We ran r²SCAN+rVV10 on BaMo3Te3 in #176 and found that its mass density is 7.39 g/cm^3, its energy relative to competing phases is 52 meV atom⁻¹ and its cohesion energy is 4.69 eV per atom.

When Mg2Pd3Au in Cmmm is calculated with r2SCAN meta-GGA, the magnetic moment per atom is 0.00 μB per atom.

When Zn8NiTa15N32 in C2 is calculated with r²SCANh, the mean atomic volume is 11.7 Å3/atom.

We ran HSE06+D3 on YInS3 in #11 and found that its magnetic moment per atom is 0.00 μB per atom.

When Rb2NaAu2 in C2/c is calculated with r2SCAN meta-GGA, the shear modulus is 8 GPa and the E is 20 GPa.

We ran r2SCAN meta-GGA on Sc2TaC2 in C2/c and found that its surface energy γ of the lowest-energy face in its most stable termination at the carbon-rich limit is 1.71 J/m2 and its work function of the most stable termination of the lowest-energy surface in the C-rich limit is 3.26 eV.

When the (001) Nb5Se2 surface in #139 is calculated with r²SCAN+rVV10, the vacuum work function is 4.14 eV.

We ran r2SCAN meta-GGA on Ca7ScF16 in Fm-3m and found that its mass density is 3.29 g/cm^3, its energy relative to competing phases is 33 meV atom⁻¹ and its cohesion energy is 5.52 eV per atom.

We ran r2SCAN meta-GGA on Rb2LiYI6 in Fm-3m and found that its shear modulus is 8 GPa and its E is 20 GPa.

When LiSrAlF6 in P-31c is calculated with an estimate of Ce³⁺'s light (r²SCAN+U ΔSCF and a learned potential's force constants), the estimated ΔE_Stokes(Ce³⁺) is 0.18 eV and the estimated PL linewidth of each Ce(III) doublet component at T = 300 K is 171 meV.

When the (11-1) silicon dibromide dichloride surface in #14 is calculated with r²SCAN+rVV10, the surface energy per unit area is 0.09 J/m2.

We ran r²SCAN+rVV10 on Sr2(CN2)F2 in #64 and found that its mean atomic volume is 14.7 Å3/atom.

We ran r²SCAN+rVV10 on NaH2As3O9 in #2 and found that its mass density is 3.85 g/cm^3, its energy relative to competing phases is -4 meV atom⁻¹ and its cohesion energy is 4.10 eV per atom.

When Be8CoAl8Si7N24 in #1 is calculated with r2SCAN meta-GGA, the shear modulus is 149 GPa and the E is 365 GPa.

We ran r2SCAN meta-GGA on the (01-15) Zr4CN3 surface in #166 and found that its surface energy per unit area is 1.95 J/m2.

When HoAgTeS in #156 is calculated with r²SCAN+rVV10, the mean atomic volume is 26.9 Å3/atom.